Calculated properties

When h-BN is calculated with GW (G0W0 from PBE), the calculated smallest valence-to-conduction band gap at the same k-point is 4.963 eV. In experiments on BN (hexagonal (layered), P63/mmc), the smallest direct gap is 6.42 eV (film, 300 K, photocurrent excitation spectroscopy). We ran SCAN on trigonal Ca4Nb2O9 (P-3m1, #164) and found that its calculated smallest valence-to-conduction band gap at the same k-point is 3.554 eV. We ran HSE on Pb2SnTiO6 (P4mm) and found that its calculated smallest valence-to-conduction band gap at the same k-point is 3.483 eV. When rhombohedral AlBN2 (R3m, #160) is calculated with DFT-LDA, the calculated smallest valence-to-conduction band gap at the same k-point is 3.859 eV. We ran vdW-DF-cx on MgHgSe2 (P3m1) (-2.25% uniaxial strain along [1-100], other dimensions held) and found that its calculated smallest valence-to-conduction band gap at the same k-point is 0.450 eV. We ran TPSS on cubic AlLaO3 (-3% uniaxial strain along [111]) and found that its calculated smallest valence-to-conduction band gap at the same k-point is 3.417 eV. In the lab, unstrained AlLaO3 (perovskite, R-3c) shows a band gap of 5.6 eV. When tetragonal GeO2Sn (P4/nmm, #129) is calculated with LDA (VWN), the calculated smallest valence-to-conduction band gap at the same k-point is 1.915 eV. When In2GaP3 (Imm2) (+0.75% uniaxial strain along [100]) is calculated with HSE06@PBE, the calculated smallest valence-to-conduction band gap at the same k-point is 1.797 eV. We ran GLLB-SC on ZrSiC2 (P63mc) (-2% biaxial strain in the (0001) plane) and found that its calculated smallest valence-to-conduction band gap at the same k-point is 1.718 eV. When brucite (H2MgO2) is calculated with HSE06@PBE, the calculated smallest valence-to-conduction band gap at the same k-point is 6.351 eV. When hexagonal CFO3RbZn (P-6m2, #187) (on the lattice of KZnCO3F) is calculated with DFT-LDA, the calculated smallest valence-to-conduction band gap at the same k-point is 1.411 eV. We ran AM05 on orthorhombic Pb2Se4Sn (Ama2, #40) (on the lattice of Pb2SnS4) and found that its calculated smallest valence-to-conduction band gap at the same k-point is 1.016 eV. When monoclinic GeSi3 (Cm, #8) (-1.5% uniaxial strain along [100]) is calculated with HSE06@PBE, the calculated smallest valence-to-conduction band gap at the same k-point is 1.194 eV. We ran HSEsol on tetragonal AsB2N (P-4m2, #115) (-1.5% uniaxial strain along [001]) and found that its calculated smallest valence-to-conduction band gap at the same k-point is 0.624 eV. When rhombohedral In2SSe (R3m, #160) is calculated with PBE+D3, the calculated smallest valence-to-conduction band gap at the same k-point is 0.454 eV. We ran MS2 on trigonal SSe5Sn2Ti (P3m1, #156) (+1.5% uniaxial strain along [11-20]) and found that its calculated smallest valence-to-conduction band gap at the same k-point is 0.476 eV. We ran DFT-LDA on rhombohedral MgO6Sn2Zn (R3, #146) and found that its calculated smallest valence-to-conduction band gap at the same k-point is 2.187 eV. When SrCaCd4Sb4 (P-3m1) (-0.5% biaxial strain in the (0001) plane) is calculated with WC (remark: doubtful: the gap is so narrow that the bands may be crossed or inverted), the calculated smallest valence-to-conduction band gap at the same k-point is 0.151 eV. We ran AM05 on ScInAlN3 (P3m1) and found that its calculated smallest valence-to-conduction band gap at the same k-point is 2.171 eV. When trigonal Ga4SSe3 (P3m1, #156) is calculated with GW (G0W0 from PBE), the calculated smallest valence-to-conduction band gap at the same k-point is 1.923 eV. We ran DFT-LDA on tetragonal O5SiZn3 (P4/nmm, #129) (-1% biaxial strain in the (001) plane) and found that its calculated smallest valence-to-conduction band gap at the same k-point is 1.885 eV. When tetragonal Ge2HfO8Zr (I-4m2, #119) (on the lattice of HfZrSi2O8) is calculated with GGA-PBE, the calculated smallest valence-to-conduction band gap at the same k-point is 4.723 eV. We ran PBE0@PBE on In2GaAlO6 (Cm) (+1% biaxial strain in the (001) plane) and found that its calculated smallest valence-to-conduction band gap at the same k-point is 3.901 eV. We ran GGA-PBE on trigonal C8Si7Sn (P3m1, #156) (-3% uniaxial strain along [0001], other dimensions held) and found that its calculated smallest valence-to-conduction band gap at the same k-point is 2.721 eV. When a free-standing 2D crystal of HfS4Zr is calculated with HSE06@PBE, the calculated smallest valence-to-conduction band gap at the same k-point is 2.092 eV. When MgGeO2 (P4mm) is calculated with DFT-LDA, the calculated smallest valence-to-conduction band gap at the same k-point is 1.034 eV. We ran HSE03 on ε-InSe (P-6m2) (+1.5% biaxial strain in the (0001) plane) and found that its calculated smallest valence-to-conduction band gap at the same k-point is 0.601 eV. Measurements on unstrained InSe (P-6m2) find a band gap of 1.31 eV (4 K, near-band-edge photoluminescence peak). When cubic AgCl6K2Lu (Fm-3m, #225) (at 2 GPa) is calculated with GGA-PBE, the calculated smallest valence-to-conduction band gap at the same k-point is 3.977 eV. When orthorhombic N4PbSi2 (Imma, #74) is calculated with WC (remark: doubtful: the gap is so narrow that the bands may be crossed or inverted), the calculated smallest valence-to-conduction band gap at the same k-point is 0.139 eV. We ran HSE06@PBE on cubic AsCl6K2Na (Fm-3m, #225) (at 1 GPa) and found that its calculated smallest valence-to-conduction band gap at the same k-point is 4.258 eV. We ran DFT-LDA on orthorhombic AgLiS2 (Pnnm, #58) (+1.5% uniaxial strain along [001], other dimensions held) and found that its calculated smallest valence-to-conduction band gap at the same k-point is 0.765 eV. We ran GW (G0W0 from PBE) on hexagonal TeZn (P6422, #181) and found that its calculated smallest valence-to-conduction band gap at the same k-point is 0.659 eV. Experiment gives TeZn (F-43m) a band gap of 2.2 eV (approximate).